Simulation summary

At the PBE+U level, rhombohedral SrSb2Fe2O7 (R32) shows a maximum atom-resolved spin moment of 4.170 μB.

According to PBE+U, orthorhombic SrFe2Ge2O7 (Cmcm) has a maximum atom-resolved spin moment of 3.710 μB.

According to PBE+U, orthorhombic HgCrO2 (Pnma) has a maximum atom-resolved spin moment of 2.980 μB.

At the GGA-PBEsol level, tetragonal Pb3SnRu2O9 (P4/mmm) (biaxially strained by +1.5% in the (110) plane, cell otherwise fixed) shows a maximum atom-resolved spin moment of 1.299 μB and an average in-plane normal stress (+ tensile, − compressive) of 5.533 GPa.

At the PBE+U level, tetragonal Na2Mn2O3 (P4_32_12) shows a maximum atom-resolved spin moment of 4.500 μB.

According to B3LYP, cubic PbNdZnTaO6 (F-43m) has a maximum atom-resolved spin moment of 2.930 μB.

In experiments on KMnF3 (Pm-3m), the ordered moment is 5.1 μB (perovskite, for Mn, neutron diffraction). According to BLYP, cubic perovskite KMnF3 (Pm-3m) has a maximum atom-resolved spin moment of 4.458 μB.

As measured, MnO (Fm-3m) has an ordered moment of 5 μB (for Mn, neutron diffraction). According to GGA-PBEsol, wurtzite MnO (P6_3mc) (opposite spins on successive (0001) layers) has a maximum atom-resolved spin moment of 4.159 μB and a total energy relative to the ferromagnetically initialized calculation of -263.0 meV per Mn atom.

At the r²SCAN level, tetragonal Na2Ni2Zn4O7 (P4_2/mnm) shows a maximum atom-resolved spin moment of 1.650 μB.

At the HSE06 level, orthorhombic NdOCl (Cmme) (lattice parameters set to NdOBr values) shows a maximum atom-resolved spin moment of 2.830 μB.

At the GGA-PBE level, rhombohedral V3InO6 (R3) (opposite spins on successive (10-10) layers) (remark: doubtful: the run may have ended in a false, metastable or unconverged electronic or spin state) shows a maximum atom-resolved spin moment of 0.877 μB and a ΔE with respect to the FM-initialized state of 9.59 meV per V atom.

According to PBE+U, monoclinic Fe4As2O9 (P2_1/c) has a maximum atom-resolved spin moment of 4.290 μB.

According to HSEsol, tetragonal VO2 (P4_2/mnm) (lattice parameters set to SnO2 values) has a maximum atom-resolved spin moment of 0.998 μB.

At the r²SCAN level, tetragonal Cs3Mn2F7 (I4/mmm) shows a maximum atom-resolved spin moment of 4.610 μB.

According to r²SCAN, K4Ni2VO6 (C2/m) has a maximum atom-resolved spin moment of 0.820 μB.

According to TPSS, cubic Cs2RuCl6 (Fm-3m) has a maximum atom-resolved spin moment of 1.283 μB.

According to LDA, tetragonal BaMnSbBi (I4/mmm) has a maximum atom-resolved spin moment of 3.789 μB.

According to r²SCAN+rVV10, a nanosheet of MnNiCl4 has a maximum atom-resolved spin moment of 4.423 μB.

In experiments on unstrained ZnFe2O4 (Fd-3m), the ordered moment is 3 μB (single crystal, for Fe, 6 K, single-crystal neutron diffraction). At the GGA-PBEsol level, tetragonal ZnFe2O4 (I4_1/amd) (lattice parameters set to CdFe2O4 values) shows a maximum atom-resolved spin moment of 3.779 μB.

At the r²SCAN level, orthorhombic Tl2VO3 (Pnma) shows a maximum atom-resolved spin moment of 1.020 μB.

According to LAK, cubic Ba2CaIrO6 (Fm-3m) (remark: not the ground state) has a maximum atom-resolved spin moment of 1.748 μB.

In the lab, LaFeO3 (Pnma) shows an ordered moment of 4.6 μB (for Fe). According to HSEsol, cubic LaFeO3 (Pm-3m) has a maximum atom-resolved spin moment of 4.249 μB.

According to r²SCAN, hexagonal Li2Fe3TeO8 (P6_3mc) has a maximum atom-resolved spin moment of 4.034 μB.

As measured, unstrained FeF2 (P42/mnm) has an ordered moment of 4 μB (for Fe, 23 K). According to GGA-PBE, rutile FeF2 ((001) in-plane biaxial strain of +2%) (remark: doubtful: it relaxed to a cell whose proportions differ from the given one's by over 8%) has a maximum atom-resolved spin moment of 3.512 μB, a strain-induced change in total energy of 3.377 meV/atom and an average in-plane normal stress (+ tensile, − compressive) of 2.139 GPa.